Simulation summary

Hf2Zr2Ge3 (space group C2/m, #12) by PBEsol → heat of formation -0.47 eV per atom
zinc-blende ZnSe (space group F-43m), started as R3m by r2SCAN → heat of formation -0.85 eV per atom; vs expt.: formation enthalpy = -163 kJ/mol (298 K)
Ru3B2 (space group Imma) by PBEsol → heat of formation -0.05 eV per atom
AlInZrLu (space group P4mm, #99) by PET-OMAD-S (machine-learned potential) → heat of formation -0.43 eV per atom
Cd6HgSe5Te2 (space group R3m, #160) by WC (remark: doubtful: it includes the strain energy of another functional's geometry) → heat of formation -0.44 eV per atom
Mo3WSe3Te5 (space group P3m1, #156) by rev-vdW-DF2 → heat of formation -0.34 eV per atom
Ga3BiN4 (space group Pmm2, #25) by PBEsol+D3(BJ) → heat of formation -0.12 eV per atom
GaInZn8Ti10 (space group I4/mmm, #139) by r2SCAN → heat of formation -0.25 eV per atom
ZnCa4O5 (space group I4, #79) by MACE-MPA-0 (machine-learned potential) → heat of formation -2.73 eV per atom
HfNi (space group R-3m, #166) by r2SCAN → heat of formation -0.14 eV per atom; vs expt.: HfNi (Cmcm): formation enthalpy = -96.6 kJ/mol (298 K, direct synthesis calorimetry)
SnCuHf (space group P63mc, #186) by LDA (remark: doubtful: it includes the strain energy of another functional's geometry) → heat of formation -0.29 eV per atom
InB4NP4 (space group R3m, #160) by HSE06 → heat of formation -0.11 eV per atom